Within PET-MAD-S 1.6 (machine-learned potential), a neutral vacancy on the Sr sublattice (V_Sr) in SrAl3Si in I4mm, No. 107 (45-site supercell, all Δμ = 0 relative to the elemental phases) is found to have a ΔE_f of 2.41 eV. Within DFT-HSE06, the (10-10) face of BaTiV2O8 in P-3m1, No. 164 (film thickness 9.5 Å) is found to have an ionization potential of 8.34 eV. An Y-for-La substitution (Y_La) in LaPt2Ag3 in P6/mmm, No. 191 (1 of 6 replaced) was studied in DFT-HSE06, where its substitution energy E_sub equals 0.35 eV. Within optB88-vdW, Fe6Co2Pd3Ni in P4mm, No. 99 is found to have a density of states N(E) averaged over approximately E_F ± 0.4 eV of 0.889 states/eV per atom, a spin polarization near E_F of -56.71 % and a largest atomic spin magnetic moment of 2.861 μB. A neutral vacancy on the As sublattice (V_As) (site 1 of 4) in ordered AlP0.5As0.5 in R3m, No. 160 (48-site supercell, all Δμ = 0 relative to the elemental phases) was studied in MACE-MPA-0 (machine-learned potential), where its ΔE_f equals 3.18 eV. Within DFT-HSE06, Ta2WTiC4 in I-4m2, No. 119 is found to have a density of states N(E) averaged over approximately E_F ± 0.2 eV of 0.286 states/eV per atom. Rh5Sn in Cmmm, No. 65 was studied in DFT-PBEsol, where its lowest zone-centre optic mode frequency (negative when imaginary) equals 120.0 cm⁻¹. Within DFT-r2SCAN, GdAgSi in P-62m, No. 189 is found to have a volume per atom of 20.4 Å³ per atom. Within PBE0, Ag4HgGe2S7 in Cc, No. 9 is found to have a calculated widest band gap in the vicinity of the Fermi level of 2.329 eV and a calculated energy gap between occupied and unoccupied states of 2.329 eV. Measurements on undoped Sr2SnO4 (Cmce) find an optical gap of 4.6 eV (roughly, at an unstated temperature, by optical absorption). Within DFT-HSE06, a H-for-O substitution (H_O) (4-fold site) in Sr2SnO4 in Cmce, No. 64 (1 of 16 replaced) is found to have a calculated widest band gap in the vicinity of the Fermi level of 4.021 eV and a calculated energy gap between occupied and unoccupied states of 0.000 eV. A neutral native Te interstitial (Te_i) in CdHg2ZnTe4 in P-4m2, No. 115 (32-site supercell, all Δμ = 0 relative to the elemental phases) was studied in DFT-HSE06, where its ΔE_f equals 1.72 eV. Within PET-OMat-S (machine-learned potential), a neutral Al-on-Sc antisite in Sc3AlO in Pm-3m (40-atom cell, from the pure elements) is found to have a ΔE_f of 1.74 eV. La3Pd2Ge2 in Immm was studied in PET-MAD-S 1.6 (machine-learned potential), where its volume per atom equals 25.4 Å³ per atom. Experiment gives bulk EuAuAs (P63/mmc) a band gap of 0 eV (metallic, no gap). Within HISS, the (11-20) face of EuAuAs in P63/mmc, No. 194 (film thickness 8.8 Å) (remark: doubtful) is found to have a calculated electronic band gap of 0.40 eV. Within DFT-PBEsol, a neutral Au vacancy in RbK3Au2Sb2 in Pm (32-atom cell, from the pure elements) (remark: doubtful) is found to have a ΔE_f of 1.13 eV. The (10-10) surface of ScZr8 in P6/mmm (7.4 Å film) was studied in HSE12, where its calculated electronic band gap equals 0.00 eV.